| crystal | space group | case | functional | remark | top zone-centre optical mode [cm⁻¹] | expt. |
|---|---|---|---|---|---|---|
| Mo4Co3Pt3 | No. 156 | - | MACE-MPA-0 (machine-learned potential) | without LO-TO splitting | 213 | - |
| TiWAl6 | No. 12 | - | MACE-MPA-0 (machine-learned potential) | without LO-TO splitting | 350 | - |
| Ag5Li4 | No. 139 | - | PET-OMat-S (machine-learned potential) | without LO-TO splitting | 338 | - |
| Ta2Nb2Cr6CoNi | No. 10 | - | MACE-MPA-0 (machine-learned potential) | without LO-TO splitting | 258 | - |
| Rh3Ni5 | I-4m2 | - | PBEsol | without LO-TO splitting | 267 | - |
| La2Sc3GaN6 | No. 6 | - | PET-OMAD-S (machine-learned potential) | without LO-TO splitting | 609 | - |
| Mo2CrN | No. 194 | - | SevenNet-0 (machine-learned potential) | without LO-TO splitting | 398 | - |
| CsRbPb2Br6 | No. 123 | - | PBEsol | without LO-TO splitting | 165 | - |
| VRuCo2 | No. 123 | - | PBEsol | without LO-TO splitting | 246 | - |
| InGa5B2Sb8 | No. 160 | - | PET-OMat-S (machine-learned potential) | without LO-TO splitting | 517 | - |
| V2AlB2 | No. 65 | - | MACE-MPA-0 (machine-learned potential) | without LO-TO splitting | 826 | - |
| UWN4 | P4/mmm | +1.5% biaxial strain in the (001) plane, other dimensions held | r2SCAN | without LO-TO splitting | 730 | - |
| UAu2 | No. 191 | - | BEEF-vdW | not the ground state; doubtful; without LO-TO splitting | 125 | - |
| Ca2Cu3As | No. 166 | - | PET-OMat-S (machine-learned potential) | without LO-TO splitting | 210 | - |
| Pd2AgSb | P4/mmm | - | PBEsol | without LO-TO splitting | 182 | - |
| C8H2Cl4O4 | No. 12 | in the C8H2Br4O4 lattice | rVV10 | without LO-TO splitting | 2862 | - |
| TiSiO4 (titanium orthosilicate) | No. 47 | - | PBEsol | without LO-TO splitting | 895 | - |
| Zn2TiSe4 | No. 121 | - | PBEsol | without LO-TO splitting | 331 | - |
| FeCo4Sn | No. 12 | - | MACE-MPA-0 (machine-learned potential) | without LO-TO splitting | 222 | - |
| Ti2N2S | No. 36 | - | PBEsol | without LO-TO splitting | 775 | - |
| NaUO4 | No. 166 | ε_biax = +3.6% in the (0001) plane | PBEsol | without LO-TO splitting | 760 | - |
| KLi3Ta4O12 | No. 204 | - | PBEsol | without LO-TO splitting | 875 | - |
| UCoGa5 | P4/mmm | +2% uniaxial strain along [001] | PBEsol | without LO-TO splitting | 262 | - |
| CS2 (carbon bisulfide) | No. 136 | - | LDA | without LO-TO splitting | 1526 | CS2 (Cmce): highest zone-centre phonon 1530 cm⁻¹ (ATR infrared) |